Simulation summary

We ran HSE06+D3 on Mn4Nb2O9 (P-3c1, #165) (remark: D3 may have made this false; of the electrons alone, at long wavelengths) and found that its refractive index is 2.16 and its birefringence is 0.0792. When TlAgTe2 (I-4m2) is calculated with HSE06, corrected for spin-orbit coupling, the calculated band gap E_g is 0.00 eV. Measurements on TlAgTe2 (phase not stated) find a band gap of 0.6 eV. We ran BLYP on rutile tin(IV) oxide and found that its longitudinal sound speed c_l is 6.41 km/s, its transverse acoustic velocity is 3.56 km/s and its Debye characteristic temperature is 490 K. Experimentally, SnO2 (P42/mnm) has a longitudinal speed of sound of 7.05 km/s, a transverse speed of sound of 3.75 km/s (rutile, polycrystal) and a Debye temperature of 555 K (single crystal, from elastic constants, from ultrasonic elastic constants). We ran HSEsol on LaAu (Pnma, #62) and found that its volume is 26.9 Å^3/atom. When B2 MgAg is calculated with r2SCAN+D4, the volume is 17.8 Å^3/atom. Experimentally, it has a volume of 18.00 Å³/atom (diffraction). When tungsten(IV) chloride (WCl4) (C2/m, #12) is calculated with revTPSS, the formation energy per atom is -0.83 eV/atom. As measured, WCl4 (C2/m) has a formation enthalpy of -0.918 eV/atom (298 K). When chromium aluminium carbide MAX phase is calculated with PBE, the formation energy per atom is -0.18 eV/atom. When σ-Ta2Al (P42/mnm) is calculated with SCAN, the cell length a is 9.837 Å and the c-axis lattice parameter is 5.152 Å. Measurements on it find a = 9.828, c = 5.232 Å (Nb2Al type). We ran r2SCAN0 on L12 NbRh3 and found that its cell length a is 3.834 Å. Experiment gives it a = 3.857 Å (diffraction). When half-Heusler TiCoSb (F-43m) is calculated with LAK, the cell length a is 5.933 Å. As measured, it has a = 5.883 Å (C1b half-Heusler, X-ray powder diffraction). When Li2In2SiSe6 (Cc, #9) is calculated with r2SCAN, the calculated band gap E_g is 1.99 eV. Experimentally, it has a band gap of 2.54 eV (powder). When orthorhombic Fe7C3 (Pnma, #62) is calculated with r2SCANh (remark: perhaps far from converged in the k-mesh), the polycrystalline shear modulus G is 69.5 GPa, the E_iso is 189 GPa, the polycrystalline Poisson's ratio ν is 0.359, the elastic stiffness constant C11 is 301 GPa, the elastic stiffness constant C12 is 187 GPa and the elastic stiffness constant C13 is 180 GPa. We ran PBE0 on orthorhombic palladium diselenide (remark: the highest polar mode's) and found that its Γ-point TO mode frequency is 267 cm^-1. We ran HSE06 on Li2O (Fm-3m) and found that its calculated smallest direct gap is 7.20 eV. When PbAlO(BO3) (Pnma, #62) is calculated with B3LYP, the cell length a is 7.235 Å, the length of lattice vector b is 5.805 Å and the c-axis lattice parameter is 8.059 Å. When it is measured, a = 6.921, b = 5.713, c = 8.021 Å (295 K, powder neutron diffraction, on the paper's own axes). When cubic scandium sesquioxide (Ia-3, #206) (structure relaxed at the r²SCAN level) is calculated with r2SCAN with independent particles and HSE06's gap, at 589 nm, the refractive index is 2.01 and the birefringence is 0.000. When Sc2O3 (Ia-3) is measured, the refractive index is 1.9943 (single crystal, at 589.3 nm, small-prism refractometry).